## purple gold (Al2Au)
EAM (force field) results
mean atomic volume: 20 Å^3/atom
experimental value: volume 18.00 Å³/atom (diffraction)

## V2NbSb in Ama2
PBEsol results
computed band gap: 0.0 eV

## CuLa2Si in No. 225
MACE-MPA-0 (machine-learned potential) results
Hill-averaged shear modulus G_H: 16.59 GPa
VRH Young's modulus: 45.27 GPa
stiffness matrix element C11: 73.57 GPa
stiffness matrix element C12: 46.88 GPa
stiffness matrix element C44: 19.18 GPa
Poisson's ratio (Voigt–Reuss–Hill average): 0.365

## IrKSe2 in No. 166
PBEsol results
mean atomic volume: 22 Å^3/atom

## Ti4AlO2S in P-6m2
WC results
formation energy per atom: -1.8 eV/atom

## AlAg2BS4 in No. 82
PBEsol results
bulk modulus B_0: 88 GPa

## Cu2SiTe3 in No. 36
r2SCAN results
harmonic average of the effective mass of holes over crystal directions: 0.250 m_0
Hill-averaged shear modulus G_H: 28.42 GPa
VRH Young's modulus: 73.26 GPa
Poisson's ratio (Voigt–Reuss–Hill average): 0.289
polycrystalline longitudinal sound velocity: 4.089 km/s

## BiSbAlS4Br in No. 8
rVV10 results
mean atomic volume: 24 Å^3/atom

## Mo3AlV4 in No. 69
r2SCAN results
density of states N(E) averaged over approximately E_F ± 0.2 eV: 0.695 states/eV per atom

## AuRbC2 in No. 123
HSE06+BSE results
E_b (lowest direct exciton): 0.925 eV
optical gap (lowest bright exciton): 2.531 eV

## NaLiSrBr4 in Cm, at 4 GPa
PET-OMAD-S (machine-learned potential) results
lowest optical phonon frequency at Γ (imaginary shown as negative): 46.01 cm-1

## MoWS3Se in No. 156, under 4 GPa pressure
PBEsol on HSE06 bands + spin-orbit coupling results
300 K electron mobility averaged over x, y and z: 215.8 cm²/(V s)
electron mobility (⊥ c, 300 K): 317.9 cm²/(V s)
electron mobility μ_e in the c direction at 300 K: 11.48 cm²/(V s)
hole mobility μ_h at 300 K (averaged over directions): 563.3 cm²/(V s)
μ_h in the basal plane at 300 K: 719.1 cm²/(V s)
mobility of holes in the c direction at 300 K: 251.8 cm²/(V s)